Calculated properties

Compound & Space group & System & lab value & Method & Remark & Result \\
\hline
GeHf2O6 & C222 & +1.5% (100) biaxial strain, out-of-plane dimension fixed & - & HSE06@PBE & - & calculated band gap 5.91 eV \\
TaNb2N3 & R32 & -3% (0001) biaxial strain, out-of-plane dimension fixed & - & PBEsol & without LO-TO splitting & highest optical phonon frequency at Γ 631 cm⁻¹ \\
Pt & Fm-3m & - & shear modulus 62.2 GPa, Young's modulus 173 GPa (293 K, 99.9% Pt), C11 347 GPa (cubic, single crystal, 298 K), C12 245.8 GPa (single crystal, 300 K, inelastic X-ray scattering) & TPSS & - & density of electronic states g(E) within roughly 0.2 eV on either side of the Fermi level 1.833 states/eV per atom; average Fermi velocity 4.180 10⁵ m/s; isotropic shear modulus μ (Hill approximation) 63.17 GPa; modulus of elasticity (Hill average) 175.9 GPa; C11 335.9 GPa; C12 241.4 GPa \\
Cu4ClI3 & Cm & at 2 GPa & - & GLLB-SC & - & calculated band gap 2.20 eV \\
LuScAl2O6 & P21/c & - & - & SevenNet-0+D3(BJ) (machine-learned potential) & - & isotropic shear modulus μ (Hill approximation) 70.59 GPa; modulus of elasticity (Hill average) 183.2 GPa \\
ZrTi2PdSi4 & Pm & under biaxial strain of +1.5% in the (010) plane & - & PBEsol & - & longest Pd bond length in the first coordination shell 2.841 Å; out-of-plane strain ε⊥ for the (010) orientation -1.392 % \\
CaMgGe2Si2 & R3m & - & - & PBEsol & - & a-axis length 3.840 Å; length of lattice vector c 29.55 Å; theoretical density 3.509 g/cm3; mean NN distance 2.601 Å; smallest first-neighbour distance of germanium 2.476 Å; longest Ge bond length in the first coordination shell 2.476 Å \\
Ta3SbO10 & Pm & under uniaxial strain of +0.75% in the [010] direction & - & PBE & - & calculated band gap 0.99 eV \\
K2WOF4 & Cmcm & - & - & PBE & - & calculated lowest direct band-gap energy E_dir 0.731 eV \\
Zr4SiO10 & R-3m & - & - & r2SCAN & - & reciprocal of the direction-averaged inverse hole effective mass 8.316 mₑ \\
AgInCl4 & C2/m & under biaxial strain of +1.5% in the (100) plane & - & LDA & - & lowest zone-center optical phonon frequency (negative if imaginary) 34.30 cm⁻¹ \\
Pb3S2Te & I4/mmm & -0.5% uniaxial strain along [001] & - & PET-OMat-S (machine-learned potential) & - & strain energy 0.268 meV per atom; applied uniaxial stress (σ > 0 for tension) -0.559 GPa \\
Co2PdGe & Fm-3m & - & - & PBEsol & - & volume per atom 12.3 Å3/atom \\
RbEu2Ta3O10 & P4/mmm & - & - & PBE+U & - & magnetization M 0.88 μB per atom \\
NbP & F-43m & - & - & PET-OMAD-S (machine-learned potential) & - & ΔEf -0.02 eV per atom \\
MoReS2Se2 & P-6m2 & - & - & PBE+D3(BJ) & - & volume per atom 17.9 Å3/atom \\
Zn6Te5O & P31m & - & - & MACE-MPA-0 (machine-learned potential) & - & isotropic shear modulus μ (Hill approximation) 21.08 GPa; modulus of elasticity (Hill average) 55.50 GPa; C11 79.56 GPa; C12 39.87 GPa; C13 28.34 GPa; C33 100.9 GPa \\
FeTi2S4 & C2/m & under biaxial strain of +2% in the (001) plane & - & PBEsol & - & volume per atom 15.1 Å3/atom \\
CdHgSe2 & R3m & - & - & RPBE & - & volume per atom 31.7 Å3/atom \\
ZrReS4 & P-6m2 & +0.5% biaxial strain in the (0001) plane & - & PBE+D3(BJ) & - & density of electronic states g(E) within roughly 0.2 eV on either side of the Fermi level 0.584 states/eV per atom; strain energy 0.559 meV per atom; average in-plane stress (tensile positive) 1.154 GPa \\
Au2ClBr & P3m1 & - & - & PBE & - & ΔEf 0.07 eV per atom \\
Ge2SeTe & P4/mmm & at 1.5 GPa & - & PBEsol & - & volume per atom 23.2 Å3/atom \\
MgHfO3 & P4mm & - & - & LDA & - & conduction-band effective mass 0.39 mₑ \\
InAlO3 & R3c & under biaxial strain of +1.5% in the (0001) plane & - & PBEsol & - & out-of-plane strain ε⊥ for the (0001) orientation -1.075 % \\
Mo4IrPt2Ag & Pmm2 & under biaxial strain of +0.75% in the (001) plane & - & r2SCAN & - & a-axis length 2.763 Å; lattice parameter b 4.524 Å; length of lattice vector c 9.869 Å; theoretical density 14.46 g/cm3; mean NN distance 2.757 Å; smallest first-neighbour distance of iridium 2.746 Å \\
LaI3 & P63/m & - & - & PBE & without LO-TO splitting & highest optical phonon frequency at Γ 119 cm⁻¹ \\
calcite-type GaBO3 & R-3c & - & - & r2SCAN & without LO-TO splitting & highest optical phonon frequency at Γ 1251 cm⁻¹ \\
RhCo11 & Pmm2 & at 5 GPa & - & PBEsol & - & longest Co bond length in the first coordination shell 2.507 Å; volume strain εV -1.994 % \\
Pt3CoGeSi3 & Pm & under biaxial strain of -1.5% in the (001) plane & - & WC & - & density of electronic states g(E) within roughly 0.2 eV on either side of the Fermi level 0.292 states/eV per atom \\
MoSiC2 & P-4m2 & +3% (001) biaxial strain, out-of-plane dimension fixed & - & PET-OMat-S (machine-learned potential) & - & strain energy 25.35 meV per atom; average in-plane stress (tensile positive) 10.80 GPa \\
baddeleyite-type TiO2 & P21/c & at 12 GPa & - & PBEsol & - & longest Ti bond length in the first coordination shell 2.074 Å; volume strain εV -5.672 % \\
LuOBr & P4/nmm & - & - & PBEsol & - & C33 13.16 GPa; C44 8.20 GPa \\